DFT results

Ga2Al5P4Sb3 [R3m], +1.5% biaxial strain in the (11-20) plane / SevenNet-l3i5 (machine-learned potential) / lowest zone-center optical phonon frequency (negative if imaginary) 34.18 1/cm
F$_{2}$O$_{6}$P$_{2}$Zr [P$\bar{3}$m1, trigonal], (0001)-plane biaxial strain: +1% / SevenNet-0+D3(BJ) (machine-learned potential) / strain energy E$_{s}$ 1.497 meV per atom / avg. in-plane stress (+ = tension) 1.780 GPa
GeMgN$_{2}$ [P3m1, trigonal], under uniaxial strain of -3% in the [0001] direction, other dimensions fixed / HSE06 / calculated direct band gap 1.573 eV [experimental value: GeMgN2 (Pna21): band gap = 4.28 eV (film, optical transmittance)]
AlPt3 [Pm-3m] / r²SCAN / density 17.28 g/cm³ / average distance from each atom to its closest neighbor 2.750 Å / lattice parameter a 3.889 Å / ⟨d$_{NN}$⟩ (Pt site, 12-fold coordination) 2.750 Å [experimental value: a = 3.877 Å (L1_2); AlPt3 (phase not stated): density = 17.453 g/cm³ (X-ray)]
Fe$_{4}$HfSi$_{3}$ [P4/mmm, tetragonal] / LDA / average DOS within approximately ±0.2 eV of the Fermi level 0.342 states/eV per atom
Ba$_{2}$PbSe$_{4}$Sr [P2/m, monoclinic] / MS2 / calculated band gap 2.3 eV
GaIn$_{2}$N$_{3}$ [P$\bar{3}$m1, trigonal], (0001)-plane biaxial strain: +2% / HSE06@PBE / calculated direct band gap 1.354 eV
GeRhZr$_{4}$ [I422, tetragonal] / LDA / average DOS within approximately ±0.2 eV of the Fermi level 0.926 states/eV per atom
HfZrPtSe6 [P3m1], +1.12% shear strain between [11-20] and [1-100] / rVV10 (remark: without LO-TO splitting) / ω$_{max}$(Γ) 246 1/cm
BPt$_{2}$ [Pnnm, orthorhombic] / r²SCAN / average DOS within approximately ±0.4 eV of the Fermi level 0.270 states/eV per atom / max. Γ phonon freq. (computed cell) 585.1 1/cm
cubic Laves phase HfNi$_{2}$ / mBEEF / volume 13 Å³/atom [experimental value: volume = 13.72 Å³/atom (diffraction)]
In$_{2}$O$_{6}$SiZn [R$\bar{3}$, rhombohedral] / PBEsol / m$_{e}$* 0.23 m_e
B$_{2}$Cu$_{2}$Mg [I4/mmm, tetragonal] / LDA / volume 10 Å³/atom
CdCu$_{6}$In [P$\bar{6}$m2, hexagonal] / r²SCAN+D3(BJ) (remark: doubtful) / average DOS within approximately ±0.2 eV of the Fermi level 0.294 states/eV per atom
SrWO4 [Cmc21] / PBEsol (remark: doubtful) / total-energy difference E − E_I41/a 71.43 meV per atom
BiClI$_{5}$In$_{2}$K [P1, triclinic] / HSE06 / calculated band gap 2.8 eV
O$_{9}$Sr$_{3}$Ti$_{2}$Zr [P$\bar{3}$m1, trigonal], (0001)-plane biaxial strain: -2.4% / r²SCAN / strain energy E$_{s}$ 16.38 meV per atom / avg. in-plane stress (+ = tension) -8.827 GPa
NbO$_{4}$Y [P2/c, monoclinic], uniaxial [100] strain of -2.4% / HSE06 / volume 12 Å³/atom [experimental value: unstrained NbO4Y (C2/c): volume = 12.36 Å³/atom (diffraction)]
HfNi5 [Cmmm], -1.5% biaxial strain in the (100) plane / TASK (remark: doubtful: the average over energy may be far from the value at the Fermi level itself, and can even change the other way) / average DOS within approximately ±0.2 eV of the Fermi level 0.890 states/eV per atom
Cu$_{2}$GeS$_{3}$TeZn [Cm, monoclinic], shear strain of +4.5% between the [001] and [010] directions / HSE06 / calculated direct band gap 1.201 eV / strain energy E$_{s}$ 4.827 meV per atom / stress in shear 1.649 GPa
RbBiSeTe [R3m] / r²SCAN+rVV10 (remark: doubtful) / directionally averaged hole effective mass (harmonic mean) 1.309 m_e
β-SiZr, +3% equibiaxial strain in (010), other strain components zero / LAK / average DOS within approximately ±0.2 eV of the Fermi level 0.308 states/eV per atom
Au$_{4}$Zn [I4/mmm, tetragonal] / PET-OMat-S (machine-learned potential) / lowest zone-center optical phonon frequency (negative if imaginary) 46.73 1/cm
Hg$_{2}$PbS$_{5}$SeZn$_{3}$ [Cm, monoclinic] / r²SCAN / enthalpy of formation -0.6 eV atom⁻¹